[r2SCAN+SOC] Ru3Si (Fm-3m): magnetization M = 0.8 μB per atom
[r2SCAN meta-GGA] CoPtCu10 (C2/m), under 3 GPa: magnetization M = 0.1 μB per atom
[PBEsol+SOC] GdNiO3 (R-3c): magnetization M = 1.4 μB per atom [lab value: GdNiO3 (Pnma): saturation moment per atom = 1.5 μB (powder, in a saturating field, 2 K, magnetization to 14 T)]
[vdW-DF2] orthorhombic CuGeO3 (Pmma), +0.5% biaxial strain in the (001) plane (remark: not the ground state): magnetization M = 0.0 μB per atom
[SOGGA] Mg3Pt6CoNi2 (C2/m): magnetization M = 0.3 μB per atom
[r2SCAN meta-GGA] RbCrTeS (Cm): magnetization M = 0.8 μB per atom
[DFT (PBEsol)] Rh2FeGa (P4/mmm): magnetization M = 1.0 μB per atom
[TASK] CuF3 (C2/m): magnetization M = 0.5 μB per atom
[r2SCAN meta-GGA] 1T-VS2, -1.2% axial strain in the [11-20] direction: magnetization M = 0.3 μB per atom
[r2SCAN meta-GGA] eta-Mn3N2 (I4/mmm), -2.4% axial strain in the [001] direction: magnetization M = 0.0 μB per atom
[PBEsol+U] rhombohedral BiFeO3 (R3c): magnetization M = 0.0 μB per atom [lab value: BiFeO3 (perovskite): saturation moment per atom = 0.01 μB (in a saturating field, 5 K, weak ferromagnetism of canted antiferromagnet, epitaxial film, SQUID magnetometry)]
[HSE12s] TaVGe (P-62m): magnetization M = 0.5 μB per atom